{"formula": "PtSeTe", "sg": "P3m1", "case": "sheet, 3 layers", "xc": "PBE+D3(BJ)", "cleavage energy Ecl [J/m2]": 0.93}
{"formula": "AlPd", "case": "(110) slab, about 9 Å thick, with Ca for the outermost Al", "xc": "DFT-PBE", "electronic density of states near the Fermi level (within about 0.2 eV) [states/eV per atom]": 0.447}
{"formula": "Ni₃TiAs₄", "sg": "P3̄m1", "xc": "DFT-PBEsol", "electronic density of states near the Fermi level (within about 0.4 eV) [states/eV per atom]": 0.501}
{"formula": "CrMo₂WN₄", "sg": "P3̄m1", "xc": "PET-OMat-S (machine-learned potential)", "GH [GPa]": 193.8, "VRH Young's modulus [GPa]": 484.9, "C11 [GPa]": 546.5, "C12 [GPa]": 199.8, "C13 [GPa]": 189.9, "C33 [GPa]": 682.3}
{"formula": "ZrHfS₂Se₂", "sg": "Cm", "case": "atomically thin sheet, 3 layers", "xc": "HSE06@PBE", "remark": "doubtful", "CBM depth below vacuum [eV]": 4.86}
{"formula": "α-quartz SiO₂", "xc": "DFT-PBE", "mean atomic volume [Å3/atom]": 12.8, "experiment": "volume = 12.56 Å³/atom (diffraction)"}
{"formula": "Ga₄PAs₂Sb", "sg": "Cm", "case": "(010)-oriented surface, 4.1 Å film", "xc": "DFT-PBE", "⟨dNN⟩ [Å]": 2.410, "film thickness (nucleus to nucleus) [Å]": 3.226, "shortest interatomic distance [Å]": 2.315}
{"formula": "InSc₄N₅", "sg": "C2/m", "case": "(100)-oriented surface, 13.8 Å film", "xc": "r2SCAN+SOC", "remark": "doubtful: it includes the strain energy of another functional's geometry", "surface energy per unit area [J/m2]": 3.51}
{"formula": "SiC", "sg": "P6₃/mmc", "case": "(101̄0)-oriented surface, 12.5 Å film", "xc": "MACE-MPA-0 (machine-learned potential)", "surface energy per unit area [J/m2]": 1.66, "experiment": "SiC (phase not stated): mean surface energy = 2.8 J/m² (ceramic)"}
{"formula": "θ-Al₂O₃", "sg": "C2/m", "xc": "BLYP", "remark": "doubtful: it includes the strain energy of another functional's geometry", "formation energy per atom [eV/atom]": -3.21, "experiment": "Al2O3 (α, R-3c): formation enthalpy = -1675 kJ/mol, or -3.472 eV/atom (298 K)"}
{"formula": "AlGa₄As₅", "sg": "R3m", "xc": "DFT-PBEsol", "calculated widest band gap in the vicinity of the Fermi level [eV]": 0.565, "calculated energy gap between occupied and unoccupied states [eV]": 0.565, "experiment": "Al0.2Ga0.8As (alloy, F-43m): band gap = 1.76 eV (film, low temperature, -400 mV bias, photocurrent onset)"}
{"formula": "NbTaTiC₃", "sg": "I4mm", "case": "(110)-oriented surface, 6.7 Å film", "xc": "DFT-PBE", "surface energy per unit area [J/m2]": 1.49}
{"formula": "MoTaS₂Se₂", "sg": "P3m1", "xc": "DFT-r2SCAN", "remark": "doubtful", "electronic density of states near the Fermi level (within about 0.4 eV) [states/eV per atom]": 0.340}
{"formula": "IrCo2", "sg": "P-3m1", "xc": "DFT-PBE", "C12 [GPa]": 165.2, "C13 [GPa]": 114.9, "C33 [GPa]": 411.4, "C44 [GPa]": 104.6, "maximum local spin moment [Bohr magnetons]": 1.726, "Voigt-Reuss-Hill Poisson ratio ν_VRH": 0.270}
{"formula": "SnSSe", "case": "atomically thin sheet", "xc": "DFT-r2SCAN", "remark": "doubtful", "ionization energy [eV]": 6.69}
{"formula": "graphite (C)", "sg": "P63/mmc", "case": "neutral F interstitial, 36-atom cell", "xc": "DFT-r2SCAN", "remark": "doubtful: the moment doesn't fit the electron count, so bands are partly filled on this k-mesh", "total spin moment per cell [Bohr magnetons]": 0.556, "maximum local spin moment [Bohr magnetons]": 0.068}
{"formula": "VMo₃S₈", "sg": "Imm2", "case": "niobium replacing molybdenum (site 2 of 2), 1 in 6", "xc": "r2SCAN+D3(BJ)-ATM", "remark": "doubtful", "electronic density of states near the Fermi level (within about 0.4 eV) [states/eV per atom]": 0.223, "spin polarisation near the Fermi level [%]": -32.57, "total spin moment per cell [Bohr magnetons]": 2.265}
{"formula": "cubic GaN", "case": "neutral hydrogen interstitial defect, 32-atom cell, Ga-rich", "xc": "DFT-r2SCAN", "defect formation enthalpy ΔHf [eV]": 3.18}
{"formula": "ZrOS", "sg": "P2₁3", "xc": "DFT-PBE", "cell parameter a [Å]": 5.745, "experiment": "a = 5.696 Å (diffraction)"}
{"formula": "Fe2CoNi", "sg": "Pmmm", "xc": "MACE-MPA-0 (machine-learned potential)", "formation energy per atom [eV/atom]": 0.00}
{"formula": "h-ScN", "sg": "P6₃/mmc", "xc": "LAK", "remark": "doubtful: it includes the strain energy of another functional's geometry", "formation energy per atom [eV/atom]": -2.00, "experiment": "ScN (Fm-3m): formation enthalpy = -284.5 kJ/mol, or -1.474 eV/atom (single crystal, 298 K)"}
{"formula": "BaZrO3", "sg": "P4/mmm", "case": "neutral O vacancy (site 2 of 2), under +1.5% of biaxial strain in the (001) plane, 30-atom cell, from the pure elements", "xc": "DFT-PBE", "defect formation enthalpy ΔHf [eV]": 6.49}
{"formula": "Al₂CaSi₂", "sg": "P3̄m1", "case": "(112̄0)-oriented surface, 8.3 Å film", "xc": "DFT (LDA)", "remark": "doubtful: it includes the strain energy of another functional's geometry", "surface energy per unit area [J/m2]": 1.12}
{"formula": "TiHfS₂Se₂", "case": "atomically thin sheet", "xc": "DFT-PBE", "cell parameter a [Å]": 3.601, "unit cell dimension b [Å]": 6.229, "height difference Δz between the highest and lowest atoms [Å]": 3.028}
{"formula": "WNiPb₂O₆", "sg": "Fm3̄m", "xc": "WC", "maximum local spin moment [Bohr magnetons]": 1.601}
{"formula": "FeB-type TiSi", "sg": "Pnma", "case": "(001)-oriented surface, 5.0 Å film", "xc": "MACE-MPA-0 (machine-learned potential)", "surface energy per unit area [J/m2]": 2.28}
{"formula": "Pb3SSeTe", "sg": "P3m1", "case": "In substituting for Pb (next to 3 S and 3 Te), 1 in 12", "xc": "r2SCAN+rVV10", "calculated widest band gap in the vicinity of the Fermi level [eV]": 0.210, "calculated energy gap between occupied and unoccupied states [eV]": 0.000}
{"formula": "NbTiHfN₃", "sg": "I4mm", "case": "(110)-oriented surface, 4.4 Å film", "xc": "PET-OMat-S (machine-learned potential)", "surface energy per unit area [J/m2]": 1.06}
{"formula": "WSSe", "case": "neutral sulfur vacancy in a sheet, 36-atom cell", "xc": "DFT-PBE", "calculated widest band gap in the vicinity of the Fermi level [eV]": 1.227, "calculated energy gap between occupied and unoccupied states [eV]": 1.227}
{"formula": "GeSi15", "sg": "P3m1", "case": "P substituting for Si (site 1 of 15), 1 in 45", "xc": "DFT-PBEsol", "cell parameter a [Å]": 3.842, "cell length c [Å]": 25.25, "average distance from the dopant site to its 4 nearest neighbors [Å]": 2.335, "ΔV/V (per-atom volumes) [%]": -0.405}
{"formula": "VNbTaN₃", "sg": "R3", "xc": "DFT-PBE", "electronic density of states near the Fermi level (within about 0.4 eV) [states/eV per atom]": 0.133}
{"formula": "Si₄Sn₃Ge", "sg": "Pm", "xc": "PET-OMAD-S (machine-learned potential)", "mean atomic volume [Å3/atom]": 25.3}